At the hybrid DFT (HSE06) level, Ir₄Cu₃ (space group R3, #146) shows an elastic stiffness coefficient c33 of 407.7 GPa, an elastic stiffness coefficient c44 of 96.43 GPa, a Hill-averaged Poisson ratio of 0.316, an isotropic aggregate V_P of 4.869 km/s, a transverse acoustic velocity v_T in polycrystalline form of 2.525 km/s and a θ_D from elastic constants of 355.9 K.
At the HSE06+BSE level, RbCsS (space group F4̄3m, #216) shows a lowest direct exciton binding energy of 0.818 eV, an optical gap (lowest bright exciton) of 2.840 eV and a refractive index n at 589 nm with electron-hole interaction of 2.184.
According to DFT (r2SCAN), K₃Hf₂ZrTe₆ (space group Cm, #8) has a cell volume per atom of 31.4 Å³ per atom.
According to hybrid DFT (HSE06), BaSnN₂ (space group I4̄2d, #122) has a calculated VBM–CBM gap of 2.61 eV.
At the DFT (r2SCAN) level, ordered Mg₀.₂Cd₀.₈S₀.₄Se₀.₆ (space group Imm2, #44) (-1.5% biaxial strain in the (001) plane) (remark: without LO-TO splitting) shows a maximum zone-center phonon frequency (no LO-TO splitting) of 340 cm-1.
According to DFT (PBEsol), Ca₃SbBrCl₂ (space group P4/mmm, #123) has a bulk modulus B_0 of 34 GPa.
At the DFT (r2SCAN) level, BaSr2CaTe4 (space group Cmmm) (remark: without LO-TO splitting) shows a maximum zone-center phonon frequency (no LO-TO splitting) of 175 cm-1.
According to rVV10, 1T-SnSe₂ (space group P3̄m1, #164) (+1.5% shear strain between [11-20] and [1-100]) (remark: without LO-TO splitting) has a maximum zone-center phonon frequency (no LO-TO splitting) of 221 cm-1.
According to DFT (r2SCAN), Li2AgInCl6 (space group R3) has a lowest optical phonon frequency at Γ (imaginary shown as negative) of 42.56 cm-1, a mean high-frequency relative permittivity of 3.362 and an isotropically averaged refractive index n(λ → ∞) of 1.834.
At the DFT (PBEsol) level, NaTlSeS₂ (space group Cc, #9) shows a mean nearest-neighbour (NN) separation for sulfur of 2.089 Å and a mean nearest-neighbour (NN) separation for selenium of 2.286 Å.
According to TASK, CdSe (space group R3m, #160) (-2% uniaxial strain along [1-100]) has a calculated minimum direct energy gap of 1.959 eV. Measurements on unstrained CdSe (P63mc) find a band gap of 1.7 eV (300 K).
According to HSEsol, HfNi₂P₂ (space group I4/mmm, #139) has a calculated VBM–CBM gap of 0.00 eV.
At the rVV10 level, α-As₂Te₃ shows a cell volume per atom of 30.4 Å³ per atom. Experiment gives As2Te3 (C2/m) a volume of 28.35 Å³/atom (300 K, diffraction).
At the SOGGA11 level, Nb2Mo4IrGa (space group Pm) shows a cell volume per atom of 15.8 Å³ per atom.
According to DFT (PBEsol), Na2SnGeBr6 (space group R3) has a calculated minimum direct energy gap of 1.695 eV.
At the DFT (PBEsol) level, Y2VCu3 (space group R-3m) (remark: without LO-TO splitting) shows a maximum zone-center phonon frequency (no LO-TO splitting) of 226 cm-1.
At the HSE06+D3(BJ) level, tetradymite-type Sb₂SeTe₂ (space group R3̄m, #166) (at 1 GPa) (remark: doubtful: the gap is so narrow that the bands may be crossed or inverted) shows a calculated minimum direct energy gap of 0.083 eV. When Sb2SeTe2 (R-3m) at ambient pressure is measured, the band gap is 0.34 eV (296 K, optical transmission).
At the DFT (PBEsol) level, MgLaCuP₂ (space group P3m1, #156) (-2.4% biaxial strain in the (11-20) plane, other dimensions held) shows an elastic strain energy of 15.08 meV atom⁻¹ and an average of the two in-plane principal stresses (tension taken as positive) of -5.326 GPa.
At the SCAN level, SrZrP₂O₈ (space group P3̄m1, #164) shows a cell volume per atom of 14.0 Å³ per atom.
According to r2SCAN+D3(BJ), Na2CdSnS4 (space group I-4) (remark: doubtful: it includes the strain energy of another functional's geometry) has a heat of formation of -1.01 eV/atom.
At the HSE06+D3 level, CClF₃ (space group Cmc2₁, #36) (at 8 GPa) shows a unit cell dimension a of 6.349 Å, a cell parameter along the b axis of 8.763 Å, a lattice parameter c of 4.247 Å, a density of 2.936 g/cm3, an average distance from each atom to its closest neighbor of 1.406 Å and a minimum first-shell distance around F of 1.329 Å.
At the DFT-LDA level, Co₂B (space group I4/mcm, #140) shows a cell volume per atom of 8.1 Å³ per atom. Experimentally, it has a volume of 8.85 Å³/atom (diffraction).
According to rev-vdW-DF2, high-temperature tetragonal NbPO₅ has a calculated minimum direct energy gap of 3.632 eV.
According to HISS, RbBe₂F₅ (space group C2, #5) (+4.5% shear strain between [001] and [010]) has a calculated minimum direct energy gap of 10.51 eV, an elastic strain energy of 1.039 meV atom⁻¹ and a shear stress of 0.517 GPa.
According to GAM, In₃Ga₂As₂Bi₃ (space group R3m, #160) has a heat of formation of -0.01 eV/atom.
According to DFT (r2SCAN), YSc₂InN₄ (space group Pmmm, #47) has a heat of formation of -1.50 eV/atom.
At the DFT (PBEsol) level, delafossite ScCuO2 (space group R-3m) (-2.4% uniaxial strain along [1-100], other dimensions held) shows a lowest optical phonon frequency at Γ (imaginary shown as negative) of 132.1 cm-1, a mean high-frequency relative permittivity of 6.201 and an isotropically averaged refractive index n(λ → ∞) of 2.490.
At the DFT (r2SCAN) level, Sr2Ag2AsPO8 (space group Amm2) (-1% uniaxial strain along [010]) (remark: without LO-TO splitting) shows a maximum zone-center phonon frequency (no LO-TO splitting) of 1022 cm-1.
According to DFT (PBEsol), ordered GaP₀.₅Sb₀.₅ (space group R3m, #160) (+2.4% uniaxial strain along [0001]) has a cell volume per atom of 24.5 Å³ per atom.
At the DFT (r2SCAN) level, ordered Sc₂Hf₀.₅Ti₀.₅In₃ (space group I4/mmm, #139) (+2.25% biaxial strain in the (001) plane, other dimensions held) (remark: doubtful: two programs disagree under PBEsol) shows a magnetic moment per atom of 0.28 μ_B/atom.
According to rVV10, ZrSe₂Cl₂ (space group P1̄, #2) has an isotropic shear modulus μ (Hill approximation) of 13.80 GPa, a VRH Young's modulus of 35.42 GPa and a Hill-averaged Poisson ratio of 0.283.
According to DFT (r2SCAN), VRuFe₄ (space group F4̄3m, #216) (on the lattice of TaRuFe4) (remark: doubtful) has an average distance from each atom to its closest neighbor of 2.537 Å and a V-site bond length averaged over the 16 nearest neighbours of 2.846 Å.